DFT results

At the PET-MAD-S 1.6 (machine-learned potential) level, CuInBr4 (I-4) shows an elastic constant C44 of 10.39 GPa, a Poisson's ratio (Hill average) of 0.257, a longitudinal speed of sound in a polycrystal of 2.027 km/s, a transverse speed of sound in a polycrystal of 1.159 km/s and an elastic Debye temperature of 121.4 K. At the DFT-r2SCAN level, Au2CuAsO4 (No. 1) shows a density of 8.415 g/cm³, a mean distance to the nearest neighbour of 1.828 Å, a lattice constant a of 4.963 Å, a lattice constant b of 5.387 Å, a lattice constant c of 5.508 Å and a mean distance from the Au site to its first shell of neighbours of 2.581 Å. At the evGW0@r2SCAN level, AuNCO (Pm) (on the lattice of AgNCO) shows a calculated band gap of 1.04 eV. Experiment gives PtTe (P63/mmc) a volume of 19.93 Å³/atom (diffraction). At the DFT-r2SCAN level, PtTe (P63/mmc) shows a volume of 21.9 Å³/atom. According to PET-OMat-S (machine-learned potential), Ru2IrCo3Ni2 intermetallic (No. 47) ((001) plane strained biaxially by +1.5%) has a volume of 12.3 Å³/atom. At the SevenNet-0 (machine-learned potential) level, barium lanthanum selenide (BaLa5Se8) (No. 82) (at the lattice parameters of BaLa5S8) shows an elastic constant C44 of 26.15 GPa, a Poisson's ratio (Hill average) of 0.357, a longitudinal speed of sound in a polycrystal of 4.553 km/s, a transverse speed of sound in a polycrystal of 2.149 km/s and an elastic Debye temperature of 246.6 K. According to DFT-PBEsol, Cd3Hg2ZnTe6 (Cm) (+3% biaxial strain in the (001) plane) has a volume of 34.4 Å³/atom. At the MACE-MPA-0 (machine-learned potential) level, Eu2O2Te (No. 164) shows a shear modulus (Hill average) of 17.14 GPa, a Young's modulus (Hill average) of 47.01 GPa, an elastic constant C11 of 86.80 GPa, an elastic constant C12 of 67.46 GPa, an elastic constant C13 of 36.12 GPa and an elastic constant C33 of 97.60 GPa. According to r2SCAN+rVV10, Kr (P63/mmc) has a volume of 42.6 Å³/atom. In the lab, unstrained BaO (phase not stated) shows an electron mass of 0.86 m_e (500 to 700 K, polaron, Hall mobility). At the DFT (LDA) level, NiAs-type BaO (biaxially strained by -3% in the (10-10) plane, cell otherwise fixed) shows an electron effective mass of 0.48 m_e. At the DFT-PBEsol level, Hf2ZrGeO8 (No. 121) shows a static dielectric constant of 24.5. According to DFT (LDA), SrHfGe2O6 (No. 216) (at the lattice parameters of SrHfPb2O6) (remark: doubtful) has a hole mass (harmonic mean over directions) of 1.435 m_e. At the DFT-r2SCAN level, Mg3ZnSTeSe2 (No. 38) shows a calculated smallest direct gap of 1.438 eV. At the DFT-r2SCAN level, SnB2VO6 (R-3) shows a volume of 10.8 Å³/atom. According to WC, Ti2Au2AlIn intermetallic (No. 115) (remark: doubtful) has a hole mass (harmonic mean over directions) of 1.029 m_e. At the rVV10 level, TiCr2S6 (C2/m) (+0.75% uniaxial strain along [010]) shows a density of states within about 0.2 eV of the Fermi level of 0.474 states/eV per atom, a spin polarisation near the Fermi level of 66.64 %, a largest spin moment on one atom of 2.273 μB, an energy relative to the unstrained cell of 0.315 meV/atom and a uniaxial stress, positive in tension of 0.818 GPa. According to MACE-MPA-0+D3(BJ) (machine-learned potential), tetragonal AgGaS2 ((100) plane strained biaxially by +0.8%) has an energy relative to the unstrained cell of 0.390 meV/atom and a mean in-plane stress, positive in tension of 0.369 GPa. At the DFT-r2SCAN level, zirconium niobium gallium carbide (ZrNbGaC) (No. 156) (P3m1 configuration, 33% heteroatomic pairs) shows a formation energy of -0.75 eV/atom. According to DFT-r2SCAN, CuAuAl2S4 (I-4) (at 2 GPa) has a volume of 19.1 Å³/atom. At the DFT-r2SCAN level, Ru4CoPtAl6 intermetallic (No. 123) shows a density of states within about 0.4 eV of the Fermi level of 0.557 states/eV per atom. At the DFT (LDA) level, MnP2Se2 (No. 164) shows a magnetic moment of 0.40 μB/atom. At the DFT (LDA) level, c-BAs shows a hole mass (harmonic mean over directions) of 0.233 m_e. At the HSEsol level, lanthanum indium oxide (La2InO2) (No. 139) ((001) plane strained biaxially by +0.8%) shows a density of states within about 0.2 eV of the Fermi level of 0.622 states/eV per atom, an energy relative to the unstrained cell of 1.240 meV/atom and a mean in-plane stress, positive in tension of 0.885 GPa. According to DFT-r2SCAN, barium lead telluride (BaPb2Te3) (No. 164) (biaxially strained by +1% in the (0001) plane, cell otherwise fixed) has an onset of strong absorption (10 per μm) of 2.136 eV, a reflectance at 589 nm of 44.04 %, a refractive index at 589 nm of 4.916, an extinction coefficient at 589 nm of 0.375, a refractive index at 193 nm of 1.107 and an extinction coefficient at 193 nm of 1.097.